| compound | space group | functional | result | measured |
|---|---|---|---|---|
| Hf(CN2)2 | P21/c | r²SCAN | atomic volume 16.6 Å³/atom | - |
| Ti₅Ba₆OS₁₅ | C222₁ | r²SCAN | atomic volume 23.5 Å³/atom | - |
| TaTiB₃ (111) surface | Cmcm | GGA-PBEsol | workfunction 4.33 eV | - |
| MoSi₂N₄ | P6₃/mmc | r²SCAN | shear modulus G 80 GPa; E-modulus 193 GPa | - |
| GaMnO₃ | P-1 | HSE06 | calculated bandgap 3.23 eV | - |
| Sc₅SiTe₅ | C2/m | r²SCAN+rVV10 | shear modulus G 40 GPa; E-modulus 99 GPa | - |
| CuGaSi2As4 | I-42m | HSE06 | calculated bandgap 0.60 eV | - |
| TaTeSe | C2/m | r²SCAN+D4 | net magnetic moment μ 0.00 μB/atom | - |
| niobyl phosphate | Pca2₁ | r²SCAN | atomic volume 14.3 Å³/atom | NbO(PO4) (P4/n): volume = 11.97 Å³/atom (diffraction) |
| Cs3Ge8Si15 | Pm-3n | r²SCAN | E_form 0.01 eV per atom | - |
| Y8AuIn7O24 | P-1 | r²SCANh | calculated bandgap 2.71 eV | - |
| Sc2Ti3O9 | C2/c | r²SCAN | density 4.11 g/cm^3; energy relative to competing phases 26 meV per atom; cohesive energy 6.90 eV per atom | - |
| W₂MgRb₄O₆F₆ (0001) surface | R-3m | r²SCAN | VBM depth below vacuum 6.31 eV | - |
| Ga₃InZn₁₄O₂₀ | P2/m | r²SCAN | shear modulus G 48 GPa; E-modulus 132 GPa | - |
| Au₃Cu₇Pt₂Y | Imm2 | r²SCAN | atomic volume 14.7 Å³/atom | - |
| Pd₃NbTe | Amm2 | r²SCAN | density 9.22 g/cm^3; energy relative to competing phases 66 meV per atom; cohesive energy 4.59 eV per atom; Fermi-level density of states 0.56 per eV per atom | - |